Volume: theory against experiment

C7H4N2F2 (P-1): calculated: r2SCAN+rVV10 10.43 Å³/atom | measured: 11.32 Å³/atom (150 K, diffraction)
C4H2Cl2N2S (P21/c): calculated: r2SCAN+rVV10 14.09 Å³/atom | measured: 14.52 Å³/atom (100 K, diffraction)
RbNa2Mn3(P2O7)2Cl (C2/c): calculated: r2SCAN+U 13.38 Å³/atom | measured: 13.37 Å³/atom (293 K, diffraction)
Cs2AgVS4 (Fddd): calculated: PBE 32.76 Å³/atom; LDA 27.96 Å³/atom; HSE06 32.29 Å³/atom | measured: 30.87 Å³/atom (diffraction)
C4H3N5 (P21/c): calculated: r2SCAN+rVV10 9.96 Å³/atom | measured: 10.75 Å³/atom (295 K, diffraction)
C10H14N4O3 (P-1): calculated: rVV10 9.213 Å³/atom; HSE06+D3(BJ) 9.385 Å³/atom | measured: 9.83 Å³/atom (298 K, diffraction)
NaFe3V3O12 (P1): calculated: r2SCAN+U 12.8 Å³/atom | measured: 12.64 Å³/atom (diffraction)
CeCuSe2 (P21/c): calculated: r2SCAN 22.84 Å³/atom | measured: 22.62 Å³/atom (diffraction)
Sb2OS2 (P-1): calculated: HSE06+D3 20.66 Å³/atom | measured: 21.36 Å³/atom (diffraction); 22.01 Å³/atom (diffraction)
TlSe-type TlInSe2: calculated: r2SCAN 28.85 Å³/atom; HSE06 29.11 Å³/atom; PBEsol 27.15 Å³/atom | measured: 27.90 Å³/atom (diffraction); 27.77 Å³/atom (diffraction)
Na5Fe3F14 (P21/c): calculated: r2SCAN+U 12.67 Å³/atom | measured: 12.89 Å³/atom (293 K, diffraction)
C4H3KN2O4 (C2/c): calculated: r2SCAN+rVV10 11.09 Å³/atom | measured: 11.56 Å³/atom (125 K, diffraction)
RbAgF3 (I4/mcm): calculated: r2SCAN 16.54 Å³/atom; PBEsol 16.29 Å³/atom; PBE 17.41 Å³/atom | measured: 16.94 Å³/atom (diffraction)
K2Zn(CN)4 (Fd-3m): calculated: PBE 23.21 Å³/atom; LDA 20.35 Å³/atom; PBEsol 22.01 Å³/atom | measured: 22.41 Å³/atom (diffraction)
BaY2CuO5 (Pnma): calculated: PBE0 13.63 Å³/atom; LDA 12.97 Å³/atom; r2SCAN 13.68 Å³/atom | measured: 13.67 Å³/atom (diffraction); 13.65 Å³/atom (diffraction); 13.64 Å³/atom (293 K, diffraction)
Li2HgP4O12 (P21/c): calculated: r2SCAN 11.93 Å³/atom | measured: 11.84 Å³/atom (diffraction)